Ga2HgSe2 (space group No. 166), (0001) facet by HSE06, as a correction to r2SCAN+rVV10 -> ionization energy (HSE06) 5.63 eV, electron affinity χ of the lowest-energy surface calculated with HSE06 3.93 eV
GaZnAsS (space group No. 160), (11-20) facet, against: GaAs by HSE06, as a correction to r2SCAN+rVV10 -> ionization energy (HSE06) 5.51 eV, depth of the HSE06 conduction band minimum below the vacuum level 3.47 eV
chernovite-(Y) (YAsO4), (100) facet, atoms: as cut, against: GaAs by HSE06, as a correction to r2SCAN -> ionization energy (HSE06) 8.87 eV, depth of the HSE06 conduction band minimum below the vacuum level 2.68 eV
cubic SnBaO3 (space group No. 221), (100) facet by HSE06, as a correction to r2SCAN+rVV10 (remark: from the mean of two faces 2.0 eV apart) -> ionization energy (HSE06) 5.68 eV, electron affinity χ of the lowest-energy surface calculated with HSE06 3.03 eV [experimental value: SnBaO3 (Pm-3m): ionisation energy = 7.01 eV, electron affinity = 3.91 eV]
MgHgTe2 (space group R3m), (11-20) surface by HSE06, as a correction to r2SCAN+rVV10 -> ionization energy (HSE06) 5.55 eV, electron affinity χ of the lowest-energy surface calculated with HSE06 4.40 eV
SnSe (space group No. 62), (100) facet by HSE06, as a correction to r2SCAN+rVV10 -> ionization energy (HSE06) 4.36 eV, depth of the HSE06 conduction band minimum below the vacuum level 3.60 eV [experimental value: ionisation energy = 4.92 eV (orthorhombic (GeS-type, Pnma), (100) face, XPS secondary cut-off), electron affinity = 4.03 eV (orthorhombic (GeS-type, Pnma), (100) face, photoemission plus optical absorption)]
Ga2SnTe (space group I-42d), (110) surface by HSE06, as a correction to r2SCAN+rVV10 -> ionization energy (HSE06) 4.68 eV, depth of the HSE06 conduction band minimum below the vacuum level 3.80 eV
SrLaFeTiO6 (space group F-43m), (110) surface by HSE06, as a correction to r2SCAN+U+rVV10 (remark: a learned potential puts a cut that couldn't be used 0.19 J/m² lower; the crystal distorts in a learned potential) -> ionization energy (HSE06) 7.05 eV, electron affinity χ of the lowest-energy surface calculated with HSE06 3.64 eV